Task: estimate the GGA-PBE result for monoclinic NiAl4 (space group C2/m) (at 10 GPa).
Answer: atomic volume 13.5 Å³/atom

Task: estimate the GGA-PBE result for trigonal YLuAl2O6 (space group P-3m1) (+1.6% biaxial strain in the (0001) plane).
Answer: atomic volume 11.9 Å³/atom

Q: What does DFT-LDA give for tetragonal ordered Sn0.2Si0.8C (space group I-4)?
A: The atomic volume is 10.9 Å³/atom.

Task: estimate the revPBE result for rhombohedral thallium bismuth selenide (space group R-3m) (-1% biaxial strain in the (0001) plane).
Answer: atomic volume 31.6 Å³/atom

In experiments on Cu (Fm-3m), the volume is 11.81 Å³/atom (diffraction).
Q: What does optB88-vdW give for Cu (space group Fm-3m)?
A: The atomic volume is 11.9 Å³/atom.

Q: What does GGA-PBEsol give for monoclinic LuAlTa2Se8 (space group Cm)?
A: The atomic volume is 25.8 Å³/atom.

Measurements on unstrained LiBeP (P4/nmm) find a volume of 13.15 Å³/atom (diffraction).
Task: estimate the PET-OMAD-S (machine-learned potential) result for tetragonal LiBeP (space group P4/nmm) (+1.5% biaxial strain in the (001) plane).
Answer: atomic volume 13.1 Å³/atom

Q: What does GGA-PBE give for Cu2GaTlS4 (space group I-4)?
A: The atomic volume is 21.1 Å³/atom.

In experiments on unstrained TiN (Fm-3m), the volume is 9.49 Å³/atom (diffraction).
Task: estimate the PET-MAD-S 1.6 (machine-learned potential) result for rock-salt titanium nitride (+2% biaxial strain in the (110) plane).
Answer: atomic volume 9.8 Å³/atom

Task: estimate the PET-OMat-S (machine-learned potential) result for tetragonal In2Fe2CSe (space group P4mm) (+0.8% biaxial strain in the (001) plane).
Answer: atomic volume 18.5 Å³/atom

Q: What does GGA-PBE give for tetragonal Pb2RuNbO6 (space group P4/mmm)?
A: The atomic volume is 13.2 Å³/atom.

Q: What does GFN1-xTB (tight binding) give for hexagonal ordered Sn0.5Ge0.5 (space group P6_3mc)?
A: The atomic volume is 28.3 Å³/atom.

Task: estimate the MACE-MPA-0 (machine-learned potential) result for orthorhombic MgZnGeO4 (space group I2_12_12_1) (-1.2% uniaxial strain along [010]).
Answer: atomic volume 12.6 Å³/atom

Experiment gives Ge2N2O (Cmc21) a volume of 13.68 Å³/atom (diffraction).
Q: What does MACE-MPA-0 (machine-learned potential) give for orthorhombic Ge2N2O (space group Cmc2_1)?
A: The atomic volume is 14.2 Å³/atom.

As measured, KNiP3O9 (R3) has a volume of 14.58 Å³/atom (diffraction).
Q: What does GGA-PBE give for KNiP3O9 (space group R3)?
A: The atomic volume is 15.2 Å³/atom.

In the lab, Ni (Fm-3m) shows a volume of 10.94 Å³/atom (293 K, diffraction).
Task: estimate the r²SCAN result for Ni (space group Fm-3m).
Answer: atomic volume 10.5 Å³/atom

Q: What does CHGNet 0.3.0 (machine-learned potential) give for orthorhombic Fe2OF3 (space group Cmcm) (remark: not the ground state)?
A: The atomic volume is 12.2 Å³/atom.

Experiment gives Lu2Zn17 (R-3m) a volume of 15.85 Å³/atom (diffraction).
Q: What does GGA-PBE give for rhombohedral Lu2Zn17 (space group R-3m)?
A: The atomic volume is 15.9 Å³/atom.

Q: What does SevenNet-0 (machine-learned potential) give for Sn3Ge3Si4 (space group Imm2) (-0.75% uniaxial strain along [010])?
A: The atomic volume is 25.2 Å³/atom.

Task: estimate the GGA-PBE result for orthorhombic Au4In7Bi (space group Amm2) (+2.4% biaxial strain in the (100) plane).
Answer: atomic volume 26.0 Å³/atom

Q: What does r²SCAN give for Pb2ZrNbO6 (space group P4/mmm) (+2% biaxial strain in the (001) plane)?
A: The atomic volume is 14.3 Å³/atom.

As measured, NbBi2O6 (Pbca) at ambient pressure has a volume of 13.63 Å³/atom (295 K, diffraction).
Task: estimate the GGA-PBEsol result for orthorhombic NbBi2O6 (space group Pbca) (at 20 GPa).
Answer: atomic volume 11.3 Å³/atom

Q: What does PET-OMat-S (machine-learned potential) give for tetragonal dihafnium nitride (space group P4_2/mnm) (-1.2% biaxial strain in the (110) plane)?
A: The atomic volume is 15.3 Å³/atom.

Q: What does GFN1-xTB (tight binding) give for monoclinic NbTi3O8 (space group P2/m) (+1% biaxial strain in the (010) plane)?
A: The atomic volume is 9.6 Å³/atom.

Task: estimate the RPBE result for Ni4FeRu3 (space group R-3m) (at 5 GPa).
Answer: atomic volume 12.2 Å³/atom

Q: What does GGA-PBEsol give for trigonal ordered In0.75Al0.25N (space group P3m1)?
A: The atomic volume is 14.1 Å³/atom.

Task: estimate the r²SCAN result for ZnHgSSe (space group P3m1) (at 1 GPa).
Answer: atomic volume 24.0 Å³/atom

As measured, V3B4 (Immm) has a volume of 8.52 Å³/atom (diffraction).
Task: estimate the r²SCAN result for orthorhombic V3B4 (space group Immm).
Answer: atomic volume 8.5 Å³/atom

Task: estimate the GGA-PBEsol result for tetragonal ZnCu2P2 (space group I4/mmm).
Answer: atomic volume 14.2 Å³/atom

Q: What does GGA-PBE give for tetragonal Li2SrTa2S7 (space group I4/mmm) (at 4 GPa)?
A: The atomic volume is 19.1 Å³/atom.

Task: estimate the SevenNet-l3i5 (machine-learned potential) result for cubic Fe2RuZn (space group Fm-3m).
Answer: atomic volume 13.0 Å³/atom

Q: What does PBE+U give for monoclinic Ag3FeP2O8 (space group C2/m)?
A: The atomic volume is 12.6 Å³/atom.